DFT results

| formula | space group | system | method | remark | result | expt. |
|---|---|---|---|---|---|---|
| ZnUO4 | P21/c | - | DD-r2SCANH with spin-orbit coupling | - | difference between the lowest direct and fundamental band gaps (E_dir − E_g) in DD-r2SCANH 0.07 eV | - |
| CuTe2I | P21/c | (001) surface | r2SCAN+D4 | - | surface formation energy 0.1 J/m² | - |
| Al2GeV | I4/mmm | - | DFT (r2SCAN) | - | E_form -0.2 eV/atom | - |
| nickel(II) perrhenate | P-3m1 | - | r2SCAN+U+rVV10 | - | E_form -1.7 eV/atom | - |
| N5Ru2Zr8 | P-3m1 | - | DFT (r2SCAN) | - | cell volume per atom 15 Å³/atom | - |
| Cr3Si5B | C2 | - | DFT (r2SCAN) | - | G 179 GPa; Young's modulus 424 GPa | - |
| HfMg3N6Ti2 | C2/m | - | vdW-DF-cx | - | cell volume per atom 10 Å³/atom | - |
| Ge2IrRh | Pmn21 | - | revTPSS | - | crystallographic density D_x 12.27 g/cm³; total density of states (TDOS) at E_F 0.44 per eV per atom | - |
| GaNZr3(130) surface | Cmcm | - | DFT (r2SCAN) | - | work function 3.8 eV | - |
| Cu3KS4W | P2 | neutral Cu vacancy | DFT (r2SCAN) | - | vacancy-induced Δμ_tot 0.17 μB | - |
| GeO8Pt3 | C2/m | - | an optimally tuned hybrid with spin-orbit coupling | - | calculated E_gap 1.9 eV | - |
| Os2P2Th | C2/c | - | hybrid DFT (HSE06) | - | calculated E_gap 0.0 eV | - |
| ramsdellite manganese(IV) oxide | Pnma | - | r2SCAN+U | - | bulk modulus 148 GPa | MnO2 (phase not stated): bulk modulus = 340 GPa (polycrystal, adiabatic, Birch-Murnaghan fit, initial density 4.31 g/cm3, shock-wave Hugoniot) |
| β-V2O5 | P21/m | - | r2SCAN+U+rVV10 | - | crystallographic density D_x 3.88 g/cm³; formation energy ΔE_cp relative to the most competing phases 26 meV per atom | V2O5 (rhombic, Pmmn): density = 3.357 g/cm³ (291 K) |
| B2RhRu | P-6m2 | - | DFT (r2SCAN) | - | E_form -0.3 eV/atom | - |
| CsSc4FeIrTe2 | P4/mmm | - | DFT (r2SCAN) | - | maximum local magnetic moment 2.02 μB; saturation magnetization 0.05 T; magnitude of the spin polarization at the Fermi level 5 %; energy change from FM to the most stable non-FM ordering 4 meV per magnetic atom | - |
| ordered CaAg2Sn1.5Ge0.5Cl8 | P1 | carriers: holes | hybrid DFT (HSE06) | - | smallest principal hole effective mass (HSE06) 0.40 m_e; HSE06 hole effective mass along the heaviest direction 6.58 m_e; assured valence-band density of states effective mass at the HSE06 level 0.90 m_e; HSE06 hole complexity factor 1.6; assured N_v*K* for holes (HSE06) 1.6; smallest HSE06-calculated vertical energy distance from the hole band to the next band near the VB edge 0.23 eV | - |
| Ca5N6Si2 | C2/m | - | DFT (r2SCAN) | - | bulk modulus 99 GPa | - |
| InNi2O6Sn | R3 | - | DFT (r2SCAN) | - | calculated minimum vertical gap between the valence and conduction bands 0.51 eV | - |
| CeN2Pm | R-3m | isolated O solute atom | DFT (r2SCAN) | - | N-site substitutional solution enthalpy of O -6.56 eV; N-site substitutional solution enthalpy of O at solute saturation -0.03 eV; volume change per O atom substituting for N -0.2 Å^3 | - |
| hexagonal zinc monosulfide | - | - | r2SCANh | - | cell volume per atom 20 Å³/atom | volume = 19.81 Å³/atom (diffraction) |
| InPt4Sn3 | P63/mmc | - | DFT (r2SCAN) | - | crystallographic density D_x 12.81 g/cm³; formation energy ΔE_cp relative to the most competing phases -6 meV per atom; cohesive energy per atom 4.99 eV/atom; total density of states (TDOS) at E_F 0.38 per eV per atom | - |
| rubidium dititanate | Cmce | - | DFT (r2SCAN) | - | total magnetic moment per atom 0.0 μB/atom | - |
| B4Mn3Zn(111) surface | Pmmm | - | DFT (PBEsol) | - | work function 5.1 eV | - |
| InPrS4Sr | Pnma | - | r2SCAN+rVV10 | - | crystallographic density D_x 4.69 g/cm³; formation energy ΔE_cp relative to the most competing phases 37 meV per atom | - |
| AlFe4Si3Th4(001) surface | P4mm | - | DFT (r2SCAN) | - | surface formation energy 0.6 J/m² | - |
| F24P7Pt2Sb(10-14) surface | R3m | - | r2SCAN+rVV10 | - | surface formation energy 0.1 J/m² | - |
| ZnMoN2 | P63mc | - | r2SCANh | - | total magnetic moment per atom 0.0 μB/atom | - |
| As3Ti3V2(10-10) surface | P63/mcm | - | DFT (r2SCAN) | on (10−10), N next to V, H to Ti and V | NH3 dissociated-state energy with the fragments next to each other (r2SCAN meta-GGA) -2.29 eV | - |
| GdN4NaSi2 | I-4 | - | hybrid DFT (HSE06) | - | calculated minimum vertical gap between the valence and conduction bands 4.98 eV | - |
| BiOI | R-3m | (0001) surface | r2SCAN+D4 | - | surface formation energy 0.1 J/m² | - |
| Hf2O10P2 | Cmce | - | hybrid DFT (HSE06) | - | calculated E_gap 5.9 eV | - |